DFT results

GeIn2Se4Sn (P2/m) by PBEsol -> enthalpy of formation -0.36 eV/atom
O4SbY (I41/amd) by r2SCAN+D3(BJ)-ATM -> electron band mass 0.43 m_e
As2Ga6InP5 (R3m) by optB86b-vdW (remark: doubtful: it includes the strain energy of another functional's geometry) -> enthalpy of formation -0.32 eV/atom
CsF2 (I4/mmm), +5.4% shear strain between [110] and [001] by r²SCAN -> lowest optical phonon frequency at Γ (imaginary shown as negative) 118.6 cm^-1
LaNaSe4Sr2 (P2/m), with the lattice vectors of NaSr2LaS4 by PBEsol (remark: without LO-TO splitting) -> highest-frequency Γ mode without LO–TO splitting 212 cm^-1
ordered AlP0.8Sb0.2 (Cm) by HSE06 -> lowest optical phonon frequency at Γ (imaginary shown as negative) 77.96 cm^-1
Al2As2GaIn3P4 (Cm) by SevenNet-l3i5+D3(BJ) (machine-learned potential) -> modulus of rigidity (Hill average) 33.28 GPa, aggregate Young's modulus Y (VRH) 85.32 GPa, ω_max(Γ) of the simulation cell 415.0 cm^-1, enthalpy of mixing ΔH_mix from the Cm end members Ga2AlP2As and In2AlP2As -7.018 meV/atom, VRH Poisson's ratio 0.282, Vickers hardness HV from an empirical formula 5.026 GPa
La2AsTe (P4/mmm) by PBEsol -> N(E) within ~0.2 eV of EF 0.407 states/eV per atom, average Fermi velocity 6.569 10⁵ m/s, modulus of rigidity (Hill average) 35.80 GPa, aggregate Young's modulus Y (VRH) 91.32 GPa, elastic constant C11 114.1 GPa, elastic constant C12 73.37 GPa
Ag2Al2S3Se (C2) by r²SCAN -> lowest optical phonon frequency at Γ (imaginary shown as negative) 29.90 cm^-1, ⟨ε∞⟩ 5.474, static refractive index n(0) averaged over directions 2.340
CuFr2I6Mo (Fm-3m), external pressure of 1 GPa by r2SCAN+rVV10 (remark: not the ground state) -> largest local magnetic moment (spin contribution) 2.540 μB
Pb2ZnSeS2 (C2/c), on the lattice of Pb2SnSeS2 by HSE06 -> calculated band gap 0.96 eV
C5Si2TiW2 (R3m), uniaxial strain ε = +2% along [0001] by HSE06 -> calculated band gap 0.00 eV
GeLi2S2Se2Sr (C2), biaxial ε∥ = -2%, (001) plane by HSE06 -> calculated band gap 2.63 eV
Y4Ir2AgAuC2 (I4/mmm) by PBEsol -> N(E) within ~0.2 eV of EF 0.304 states/eV per atom
ScSi2 (Cmcm) by MS-PBEl -> volume 17.0 A^3/atom; vs measured: ScSi2 (P6/mmm): volume = 14.97 Å³/atom (diffraction)
VAu2 (Cmcm) by HSE06 -> net spin moment 0.00 μB/atom